Calculated properties

## Ga2MgTi (P4/mmm, No. 123), Sn_Mg, site fraction 1/8
LDA results
electronic DOS in a window of about ±0.4 eV centered on the Fermi energy: 0.480 states/eV per atom

## Pd2PtRu3Si3 (Pm, No. 6), neutral V_Pt, 36 atoms per supercell
MS0 results
electronic DOS in a window of about ±0.4 eV centered on the Fermi energy: 0.642 states/eV per atom

## Hf2NbS10Zr2 (P-3m1, No. 164)
rVV10 results
electronic DOS in a window of about ±0.4 eV centered on the Fermi energy: 0.224 states/eV per atom

## CaMg11Pd (P-1, No. 2), neutral V_Mg (next to 2 Ca, 9 Mg and 1 Pd), 26 atoms per supercell
r²SCAN results
electronic DOS in a window of about ±0.4 eV centered on the Fermi energy: 0.467 states/eV per atom

## BiCPbSc4 (Cmcm, No. 63)
HISS+SOC results
electronic DOS in a window of about ±0.4 eV centered on the Fermi energy: 0.528 states/eV per atom

## Hf3Zr9O4 (R32), F substituting for O (next to 3 Hf and 3 Zr), 1 in 8
r²SCAN results
electronic DOS in a window of about ±0.4 eV centered on the Fermi energy: 0.550 states/eV per atom

## Al3Mg3RhSi2 (P31m, No. 157)
LAK results
electronic DOS in a window of about ±0.4 eV centered on the Fermi energy: 0.315 states/eV per atom

## Cu3RuZn4 (P4/mmm, No. 123), neutral Cu_Ru, 32 atoms per supercell
HSE06 results
electronic DOS in a window of about ±0.4 eV centered on the Fermi energy: 0.267 states/eV per atom

## Mn3NPt (P-4m2, No. 115)
N12 results
electronic DOS in a window of about ±0.4 eV centered on the Fermi energy: 0.904 states/eV per atom
highest spin moment of any atom: 3.081 μ_B

## Au2NbZn3 (P4/mmm, No. 123)
r²SCAN+SOC results
electronic DOS in a window of about ±0.4 eV centered on the Fermi energy: 0.386 states/eV per atom

## CuMgPtSc (F-43m, No. 216), Ni_Pt, site fraction 1/8
HSE06 results
electronic DOS in a window of about ±0.4 eV centered on the Fermi energy: 0.477 states/eV per atom

## δ-Cr, Ta_Cr (14-fold site), site fraction 1/32
PBEsol results
electronic DOS in a window of about ±0.4 eV centered on the Fermi energy: 0.811 states/eV per atom

## S2Ta (R-3m, No. 166)
LDA results
electronic DOS in a window of about ±0.4 eV centered on the Fermi energy: 0.466 states/eV per atom

## InMg2PtSr (I4mm, No. 107), neutral In_Pt, 25 atoms per supercell
r²SCAN results
electronic DOS in a window of about ±0.4 eV centered on the Fermi energy: 0.502 states/eV per atom

## ordered Ta1.25Nb0.75C (Cm, No. 8), neutral V_Ta (site 2 of 5), 36 atoms per supercell
MS-PBEl results
electronic DOS in a window of about ±0.4 eV centered on the Fermi energy: 0.440 states/eV per atom

## La6GeTe5 (C2/m), Cl substituting for Te (site 3 of 3), 1 in 15
r²SCAN results
electronic DOS in a window of about ±0.4 eV centered on the Fermi energy: 0.565 states/eV per atom

## Cu3GaMg2 (P63/mmc, No. 194)
HSE06 results
electronic DOS in a window of about ±0.4 eV centered on the Fermi energy: 0.227 states/eV per atom

## Co2FeAl (Fm-3m)
LDA results
electronic DOS in a window of about ±0.4 eV centered on the Fermi energy: 0.676 states/eV per atom
spin polarization near EF: -33.44 %
highest spin moment of any atom: 2.620 μ_B
measured: CoFe0.5Al0.5 (Pm-3m): ordered moment 2.68 μB (film, 10 nm, for Fe, 300 K, XMCD sum rules)

## Cr5Rh (P4/mmm, No. 123)
PBEsol results
remark: doubtful
electronic DOS in a window of about ±0.4 eV centered on the Fermi energy: 1.032 states/eV per atom
spin polarization near EF: 15.53 %
highest spin moment of any atom: 1.045 μ_B

## CuGa4La2Rh3 (P-4m2, No. 115)
HSE06 results
electronic DOS in a window of about ±0.4 eV centered on the Fermi energy: 0.591 states/eV per atom

## ordered In0.5Ga0.375Al0.125Se (P-42m, No. 111), Cd_In, site fraction 1/8
HISS results
electronic DOS in a window of about ±0.4 eV centered on the Fermi energy: 0.088 states/eV per atom

## Co6Cu (C2/m, No. 12), Ga_Co (next to 10 Co and 2 Cu), site fraction 1/30
PBEsol results
electronic DOS in a window of about ±0.4 eV centered on the Fermi energy: 1.060 states/eV per atom
spin polarization near EF: -60.97 %
total spin magnetic moment of the cell: 45.15 μ_B
highest spin moment of any atom: 1.635 μ_B

## HfLa6Sc2 (Immm, No. 71)
PBEsol results
electronic DOS in a window of about ±0.4 eV centered on the Fermi energy: 1.484 states/eV per atom
mixing enthalpy with respect to Immm La2Sc and Immm La2Hf: 1.701 meV/atom

## UNi4Zn (F-43m)
r²SCAN-L results
remark: doubtful: the average over energy may be far from the value at the Fermi level itself, and can even change the other way
electronic DOS in a window of about ±0.4 eV centered on the Fermi energy: 1.438 states/eV per atom

## AlC2Mo2Ti MAX phase, Pb_Mo, site fraction 1/16
r²SCAN+SOC results
electronic DOS in a window of about ±0.4 eV centered on the Fermi energy: 0.447 states/eV per atom

## As2Cu2LaSr (P-3m1, No. 164), Ba_Sr, site fraction 1/4
HISS results
electronic DOS in a window of about ±0.4 eV centered on the Fermi energy: 0.298 states/eV per atom

## B2V3 (P4/mbm, No. 127), Sb_V (12-fold site), site fraction 1/18
HSE06 results
electronic DOS in a window of about ±0.4 eV centered on the Fermi energy: 0.253 states/eV per atom

## Nb3Ru (Fm-3m, No. 225), Ti_Nb (next to 8 Nb), site fraction 1/24
r²SCAN results
electronic DOS in a window of about ±0.4 eV centered on the Fermi energy: 0.634 states/eV per atom

## Ti4SiBi2 (I4/mcm)
optB88-vdW results
electronic DOS in a window of about ±0.4 eV centered on the Fermi energy: 1.036 states/eV per atom

## Ti6C3S2 (C2/m)
HSE06 results
electronic DOS in a window of about ±0.4 eV centered on the Fermi energy: 0.361 states/eV per atom

## MoNbSSe3 (Pmm2, No. 25), Te_S, site fraction 1/4
MS0 results
electronic DOS in a window of about ±0.4 eV centered on the Fermi energy: 0.470 states/eV per atom

## Ta3Cr5N4 (P4mm), Mo substituting for Cr (site 5 of 5), 10% Mo
r²SCAN results
remark: doubtful
electronic DOS in a window of about ±0.4 eV centered on the Fermi energy: 0.311 states/eV per atom
spin polarization near EF: -10.58 %
total spin magnetic moment of the cell: 3.123 μ_B
highest spin moment of any atom: 2.499 μ_B